* hcp Mg: PBEsol (ρλ)_ab 9.557 10⁻¹⁶ Ω m², bulk resistivity × MFP, c direction 9.204 10⁻¹⁶ Ω m²
* L12 FePd3 in Pm-3m: HSE06 near-Fermi-level density of states (DOS, window half-width ≈ 0.4 eV) 0.374 states/eV per atom, spin polarization near the Fermi level -38.57 %, maximum local spin moment 3.855 μB; vs experiment: ordered moment 3 μB (Cu3Au (L1_2) type, ordered, for Fe, extrapolated to 0 K, neutron diffraction and magnetization)
* TiVMo2O6 in R3: HSE06 (remark: doubtful) net spin moment 0.30 μB/atom
* Li2PbS3 in Imm2, in the Li2SnS3 lattice: PBEsol (remark: doubtful) mean electronic dielectric constant ε_∞ 6.390, n_∞ (orientational average) 2.528
* B2 RuAl in Pm-3m, +3% shear deformation between [001] and [110]: optB88-vdW near-Fermi-level density of states (DOS, window half-width ≈ 0.2 eV) 0.813 states/eV per atom, mean carrier speed at the Fermi energy 5.441 10⁵ m/s, total energy per atom referenced to zero strain 4.399 meV atom⁻¹, shear stress τ 3.444 GPa
* ordered BaSe0.75Te0.25 in I4/mmm, ε = +1% along [110], all other strain components zero: r2SCAN lowest zone-center optical phonon frequency (negative if imaginary) 48.87 cm^-1, mean electronic dielectric constant ε_∞ 4.883, n_∞ (orientational average) 2.210
* 1T-HfSe2 in P-3m1, +1.6% uniaxial strain along [1-100], other dimensions held: PET-MAD-S 1.6+D3(BJ) (machine-learned potential) lowest zone-center optical phonon frequency (negative if imaginary) 109.5 cm^-1
* CaTiTeO6 in P312: PBEsol Θ_D (elastic) 474.2 K
* HfRh2Cu in P4/mmm: MACE-MPA-0 (machine-learned potential) formation energy per atom -0.73 eV per atom
* Mg2Sc2Au2AgZn in P-4m2: rVV10 formation energy per atom -0.54 eV per atom
* Zr3ScAg4Ga4 in C2/m: PBEsol average volume per atom 17.8 Å3/atom
* Rb2AuF in R-3m: r2SCAN D_calc 5.303 g/cm^3, avg. NN distance r_NN 3.016 Å, a 4.285 Å, c lattice constant 22.86 Å, average of the 6 shortest interatomic distances from the F site 2.894 Å
* Mg2Pd2Al in C2/m: HSE06 calculated band gap 0.00 eV
* Sr2GeO4 in Ama2: rigid-ion Morse (force field) average volume per atom 16.2 Å3/atom
* MgAl2Te4 in I-4: PET-OMat-S (machine-learned potential) lowest zone-center optical phonon frequency (negative if imaginary) 56.65 cm^-1, average κ_L at 300 K 3.942 W m-1 K-1, lattice thermal conductivity perpendicular to the c axis at 300 K 3.638 W m-1 K-1, lattice contribution to the c-axis thermal conductivity at 300 K 4.550 W m-1 K-1, isotopically pure lattice thermal conductivity κ_pure at 300 K, averaged over x, y and z 4.053 W m-1 K-1
* Hg2Zn3S3Te2 in R3m, in the Cd2Zn3S3Te2 lattice: r2SCAN (remark: without LO-TO splitting) highest-frequency Γ mode without LO–TO splitting 325 cm^-1
* TaTi2CN2 in Cm: PET-OMat-S (machine-learned potential) Hill shear modulus 152.3 GPa, isotropic Young's modulus in the Voigt–Reuss–Hill (VRH) scheme 380.9 GPa, Hill-averaged Poisson ratio 0.250, v_L (polycrystal) 7.390 km/s, S-wave velocity of the polycrystalline material 4.265 km/s, Θ_D (elastic) 644.5 K
* SrAuAl3 in I4mm: HISS+SOC calculated band gap 0.00 eV
* VSe in P63/mmc, -2% [0001] uniaxial strain: HSE06 (remark: not the ground state; doubtful) calculated band gap 1.01 eV
* cubic Cu3N, (001)-plane biaxial strain: +2.25%: r2SCAN (remark: without LO-TO splitting) highest-frequency Γ mode without LO–TO splitting 711 cm^-1; vs experiment: Cu3N (cubic anti-ReO3, Pm-3m): highest zone-centre phonon 629.1 cm⁻¹ (film, FTIR reflectivity and transmissivity)
* Ta5V2 in R-3m: r2SCAN resistivity ρ at 300 K 31.6 μΩ·cm
* RuCu4Al3 in P3m1: PBEsol (remark: without LO-TO splitting) highest-frequency Γ mode without LO–TO splitting 369 cm^-1
* Rh4Au in I4/m: HSE06 calculated band gap 0.00 eV
* RuRhP in F-43m: PBEsol resistivity ρ at 300 K 11.2 μΩ·cm
* ScRhPt2 in P4/mmm, -2% [100] uniaxial strain: revTPSS calculated band gap 0.00 eV
* ordered GeSe0.25S0.75 in Pm: r2SCAN-L (remark: doubtful: it includes the strain energy of another functional's geometry) formation energy per atom -0.28 eV per atom
* NaFeSe2 in I-4m2: HSE06 (remark: not the ground state) net spin moment 0.75 μB/atom
* YScRuAg in P4mm: PBEsol near-Fermi-level density of states (DOS, window half-width ≈ 0.2 eV) 0.603 states/eV per atom, mean carrier speed at the Fermi energy 4.429 10⁵ m/s, Hill shear modulus 40.89 GPa, isotropic Young's modulus in the Voigt–Reuss–Hill (VRH) scheme 108.2 GPa, second-order elastic constant C11 180.9 GPa, second-order elastic constant C12 60.48 GPa
* MgCdZn2Te4 in Amm2: MACE-MPA-0 (machine-learned potential) formation energy per atom -0.58 eV per atom
* MgCdZn2SeS3 in Cm: r2SCAN hole effective mass (harmonic mean over directions) 0.477 m_e, highest Γ-point phonon frequency of the simulation cell 361.3 cm^-1, alloy formation enthalpy from the I-42m parent compounds MgCdZn2Se4 and MgCdZn2S4 4.330 meV atom⁻¹
* MgTa2C in P63/mmc: MACE-MPA-0 (machine-learned potential) bulk elastic modulus 137 GPa
* Sc2RuNi in P4/mmm, pressure: 10 GPa: HSE06 (remark: without LO-TO splitting) highest-frequency Γ mode without LO–TO splitting 352 cm^-1